Calculated properties

1. AlTaO4 (space group Cmmm): PBEsol0 theoretical smallest direct gap 4.080 eV
2. Pd3Sn4 (space group C2/m): AM05 DOS near EF (about ±0.4 eV) 0.382 states/eV per atom
3. SrAgZn2Ga (space group Imm2): HISS theoretical energy gap 0.0 eV
4. InGeBiS (space group P3m1): HSE06+D3(BJ) formation energy from the elements -0.2 eV per atom
5. Sr2TaNO3 (space group Cmcm): DFT (r2SCAN) average volume per atom 15 Å3/atom
6. tungsten thiotetrachloride (WSCl4) (space group P-1), external pressure of 2 GPa: HSE06+D3(BJ) average volume per atom 23 Å3/atom; vs experiment: WSCl4 (P-1) at ambient pressure: volume = 26.27 Å³/atom (diffraction)
7. Na (space group Im-3m), -2.25% biaxial strain in the (111) plane, other dimensions held: rVV10 theoretical energy gap 0.0 eV; vs experiment: unstrained Na (bcc, Im-3m): band gap = 0 eV (a metal, no gap)
8. Ba3SrAu2O4I2 (space group Cm): DFT (PBEsol) G_VRH 14.57 GPa, Young's modulus (Voigt–Reuss–Hill average) 39.36 GPa, maximum zone-centre phonon frequency ω_max of the modelled cell 586.4 cm-1, ΔH_mix relative to Ba2AuO2I (R-3m) and Sr2AuO2I (R-3m) 4.696 meV per atom, Voigt-Reuss-Hill Poisson ratio ν_VRH 0.351, aggregate compressional wave velocity VP 3.183 km s⁻¹
9. WGe (space group P2_13), uniaxial strain ∥ [111]: -1.5%: SevenNet-l3i5 (machine-learned potential) total energy per atom referenced to zero strain 1.640 meV per atom, applied uniaxial stress (σ > 0 for tension) -2.241 GPa
10. PtPd6Ag (space group Fm-3m): DFT (PBEsol) electron-phonon resistivity at 300 K 10 μΩ cm
11. LiNaNb2Se6 (space group Pmm2): DFT (r2SCAN) average volume per atom 30 Å3/atom
12. LaPd4Pt (space group Cmmm): optB88-vdW DOS near EF (about ±0.2 eV) 0.734 states/eV per atom
13. MgScAu2 (space group P6_3/mmc): PET-MAD-S 1.6 (machine-learned potential) formation energy from the elements -0.7 eV per atom
14. A15 Ti3Pd: DFT (LDA) average volume per atom 15 Å3/atom
15. KNiF2Cl2 (space group P4/mmm): DFT (r2SCAN) DOS near EF (about ±0.2 eV) 0.213 states/eV per atom
16. In4NAs3 (space group Amm2), -0.75% biaxial strain in the (001) plane: DFT (LDA) DOS near EF (about ±0.2 eV) 0.170 states/eV per atom